First-principles data

At the DFT-LDA level, trigonal Ni$_2$PdSn$_2$ (space group P3m1) shows a DOS near E$_F$ (about ±0.2 eV) of 0.459 states/eV per atom.

At the MS-PBEl level, 2H-TaS$_2$ (remark: doubtful: it includes the strain energy of another functional's geometry) shows an E$_{form}$ of -0.96 eV atom⁻¹. In experiments on TaS2 (P63/mmc), the formation enthalpy is -354 kJ/mol, or -1.223 eV/atom (powder, Kubaschewski's thermochemical tables).

According to r2SCAN meta-GGA, orthorhombic NiSi (space group Pmmn) (+2.4% shear strain between [100] and [001]) has a DOS near E$_F$ (about ±0.2 eV) of 0.260 states/eV per atom, a mean Fermi velocity ⟨v$_F$⟩ of 6.148 10⁵ m/s, a ΔE vs. the undeformed cell of 2.594 meV atom⁻¹ and a shear stress of 3.040 GPa.

According to DFT (PBEsol), trigonal WMoO$_6$ (space group P3m1) (P3m1 order with 33% unlike pairs) has an E$_{form}$ of -2.08 eV atom⁻¹.

According to PBEsol+DMFT, orthorhombic NiSi$_2$P$_3$ (space group Imm2) (+1.5% uniaxial strain along [001]) has a largest lasting magnetic moment of any d shell in the paramagnetic regime of 0.078 μB, a maximum instantaneous local moment of a d shell of 0.981 μB and a quasiparticle mass enhancement factor m*/m$_b$ of 1.257.

At the DFT (PBEsol) level, rhombohedral LiLaS$_2$ (space group R$\bar{3}$m) shows a lowest optical-branch frequency at the BZ center (negative for an imaginary mode) of 130.5 cm^-1.

At the MACE-MPA-0 (machine-learned potential) level, tetragonal Ti$_5$In$_4$Ge (space group P4/mmm) shows a Hill shear modulus of 47.71 GPa, a Hill Young's modulus E$_H$ of 124.0 GPa, a C$_{11}$ of 165.1 GPa, a C$_{12}$ of 58.65 GPa, a C$_{13}$ of 82.60 GPa and a C$_{33}$ of 151.0 GPa.

At the TM level, monoclinic Mg$_2$Zn$_2$CdSe$_4$Te (space group Cm) (R3m order with 20% unlike pairs) (remark: doubtful: it includes the strain energy of another functional's geometry) shows an energy difference ΔE with respect to the Cm arrangement having 47% dissimilar-atom pairs of 4.158 meV atom⁻¹.

According to vdW-DF-cx+SOC, trigonal TiW$_3$C$_2$N$_2$ (space group P3m1) has a calculated energy gap of 0.00 eV.

At the DFT (PBEsol) level, monoclinic InGaB$_4$As$_6$ (space group Cm) (-1% uniaxial strain along [001]) (remark: doubtful: the gap is so narrow that the bands may be crossed or inverted) shows a calculated energy gap of 0.11 eV.

At the HSE06 hybrid DFT level, cubic Sc$_2$IrCu (space group Fm$\bar{3}$m) shows a compression modulus of 132 GPa.

According to HSE06 hybrid DFT, monoclinic Cd$_6$S$_2$Se$_3$Te (space group Cm) (-1.6% biaxial strain in the (001) plane) has an a of 15.76 Å, a b of 4.266 Å, a cell length c of 10.49 Å, a D$_{calc}$ of 5.380 g/cm3, an average nearest-neighbor distance of 2.602 Å and a shortest Se–neighbor distance in the first coordination shell of 2.624 Å.

According to DFT (PBEsol), trigonal CaRuCoO$_6$ (space group P$\bar{3}$1m) has a magnetic moment of 0.20 μB per atom.

At the DFT (PBEsol) level, cubic Rb$_2$MgMnF$_6$ (space group Fm$\bar{3}$m) (spins alternating (001) planes) shows a mean atomic volume of 14.1 Å3/atom.

According to DFT (PBEsol), tetragonal CuMo$_8$ (space group I4/mmm) (+1% uniaxial strain along [110]) has a DOS near E$_F$ (about ±0.2 eV) of 0.784 states/eV per atom, a ΔE vs. the undeformed cell of 1.007 meV atom⁻¹ and a σ$_{uniaxial}$ (tensile > 0) of 2.221 GPa.

According to DFT (PBEsol), tetragonal CaC$_2$ (space group I4/mmm) (-3.6% biaxial strain in the (110) plane) has a static relative permittivity of 10.7.

According to rMS-RPBEl, tetragonal Au$_3$Cu (space group I4/mmm) has a DOS near E$_F$ (about ±0.2 eV) of 0.266 states/eV per atom, a mean Fermi velocity ⟨v$_F$⟩ of 11.45 10⁵ m/s and a relative energy vs. the Pm$\bar{3}$m polymorph of 7.05 meV atom⁻¹.

At the r2SCAN meta-GGA level, cubic Si$_3$As$_4$ (space group P$\bar{4}$3m) (-4.5% uniaxial strain along [111]) shows a ΔE vs. the undeformed cell of 19.53 meV atom⁻¹ and a σ$_{uniaxial}$ (tensile > 0) of -6.437 GPa.

At the HSEsol level, monoclinic Mg$_2$SO$_4$ (space group P2/c) shows a calculated min. direct gap of 1.784 eV.

At the HSE06 hybrid DFT level, orthorhombic Ti$_3$Pt (space group Cmcm) (remark: doubtful: it relaxed to a cell whose proportions differ from the given one's by over 8%) shows a mean atomic volume of 16.8 Å3/atom. Measurements on Ti3Pt (Pm-3n) find a volume of 15.91 Å³/atom (diffraction).

At the TASK level, Mg2Ge5ZnO8 (space group P4mm) (at 2 GPa) shows a median optical excitation energy of 6.766 eV.

At the r2SCAN meta-GGA level, rhombohedral CaCdC$_2$O$_6$ (space group R$\bar{3}$) shows an E$_{form}$ of -1.99 eV atom⁻¹.

According to BLYP+D3, CClN (space group I4mm) (remark: doubtful: it relaxed to a cell whose proportions differ from the given one's by over 8%) has a calculated min. direct gap of 4.936 eV.

At the DD-r2SCANH level, tetragonal YNbO$_4$ (space group I4$_1$/amd) shows a calculated min. direct gap of 6.739 eV. Measurements on YNbO4 (monoclinic fergusonite, C2/c) find a band gap of 4.56 eV (powder, 300 K, diffuse reflectance).

At the r2SCAN meta-GGA level, monoclinic TiV$_3$O$_8$ (space group Pm) (+1.2% shear strain between [100] and [010]) shows a calculated energy gap of 0.19 eV.

At the DFT (PBEsol) level, Zr3Ru (space group Pm-3n) shows a DOS near E$_F$ (about ±0.2 eV) of 1.450 states/eV per atom.

According to PBEsol+D3(BJ), cubic AgBGe$_4$N$_4$ (space group P$\bar{4}$3m) has a calculated min. direct gap of 1.653 eV.

According to HSE06 hybrid DFT, tetragonal Ta$_2$WMo$_5$ (space group I4/mmm) has a calculated energy gap of 0.00 eV.

At the DD-RSH-CAM level, tetragonal MgZnO$_2$ (space group I$\bar{4}$2d) (+1.5% biaxial strain in the (001) plane, other dimensions held) shows a calculated min. direct gap of 5.161 eV. In the lab, MgZnO2 (alloy, P63mc) shows a band gap of 4.5 eV (film).

According to HSE06 hybrid DFT, monoclinic Mg$_2$Cu$_4$SiGeS$_6$Se$_2$ (space group Cm) (at 5 GPa) has a m$_e$* of 0.31 m0.

At the r2SCAN+D3(BJ) level, monoclinic BiBr$_2$I (space group C2/m) shows an E$_{form}$ of -0.95 eV atom⁻¹.

According to r2SCAN meta-GGA, trigonal CsLiZrF$_6$ (space group P312) (+3% biaxial strain in the (0001) plane) has a mean atomic volume of 19.1 Å3/atom.